DFT results

intermetallic FeCoNi$_2$ (space group Pmm2), [001] axis strained uniaxially by +0.5% by optB86b-vdW -> net magnetic moment μ 1.35 Bohr magnetons per atom
Zr$_3$GeO$_8$ (space group Pmmm), [010] axis strained uniaxially by +3% by rigid-ion Morse (force field) -> atomic volume 12.2 Å³/atom [measured: unstrained Zr3GeO8 (I-42m): volume 10.91 Å³/atom (diffraction)]
ordered Zr$_{0.5}$Ti$_{0.5}$Si$_2$ (space group F222) by PET-MAD-S 1.6 (machine-learned potential) -> atomic volume 15.3 Å³/atom
barium indium tantalate (space group P4/mmm) by HSE06@PBE -> computed E$_g$ (direct) 3.862 eV
KCNTe (space group Pbcm) by vdW-DF -> directionally averaged hole effective mass (harmonic mean) 1.797 m_0, G$_{VRH}$ 5.57 GPa, Young's modulus (Voigt–Reuss–Hill average) 14.71 GPa, Poisson's ratio (Hill) 0.321, v$_L$ (polycrystal) 2.724 km/s
InAsNi2O6 (space group R3) by CHGNet 0.3.0 (machine-learned potential) -> lowest q = 0 optical phonon frequency ν$_{opt}$ (minus sign if imaginary) 107.1 cm⁻¹
BiSbSe3 (space group Cc), -2% biaxial strain in the (100) plane by DFT-PBE -> effective mass of electrons 0.25 m_0
ordered W$_{0.75}$Mo$_{0.25}$Se$_2$ (space group Imm2), +3% [001] uniaxial strain, lateral dimensions fixed by rVV10 -> nearest-neighbor distance averaged over all atoms 2.577 angstrom, minimum distance from W to its nearest neighbors 2.577 angstrom, first-shell W bond distance (max.) 2.599 angstrom
Zr3Fe4Sb2 (space group P-62m), +4.5% uniaxial strain along [11-20] by DFT-PBEsol -> ⟨ε$_⊥$⟩ -1.316 %
Pb$_2$CdSeTe$_2$ (space group I4mm), +1% isotropic strain within the (001) plane by DFT-r2SCAN -> computed band gap E$_g$ 0.00 eV
zinc-blende AlAs (space group F-43m), +2.4% uniaxial strain along [001], other dimensions held by PBE+D3(BJ) -> directionally averaged hole effective mass (harmonic mean) 0.238 m_0, E(ε) − E(0) 4.453 meV/atom, uniaxial stress σ (positive in tension) 2.575 GPa
indium(III) antimonide (space group Pmmn), [010] axis strained uniaxially by -1% by DFT-PBE (remark: doubtful) -> E(ε) − E(0) 1.022 meV/atom
AlGaZnO4 (space group R3m), -1.5% uniaxial strain along [11-20] by DFT-PBE -> ⟨ε$_⊥$⟩ 0.586 %
monoclinic caustic soda, under biaxial strain of +2% in the (001) plane, other dimensions fixed by DFT-PBEsol -> nearest-neighbor distance averaged over all atoms 1.416 angstrom, minimum distance from H to its nearest neighbors 0.978 angstrom, first-shell H bond distance (max.) 0.978 angstrom
SiSn (space group F-43m) by DFT (LDA) -> G$_{VRH}$ 40.01 GPa, Young's modulus (Voigt–Reuss–Hill average) 99.39 GPa, Poisson's ratio (Hill) 0.242, Vickers hardness H$_V$ from an empirical formula 6.042 GPa, v$_L$ (polycrystal) 5.074 km/s
SrPbTi2O6 (space group I4mm) by optB88-vdW (remark: doubtful) -> effective mass of electrons 0.72 m_0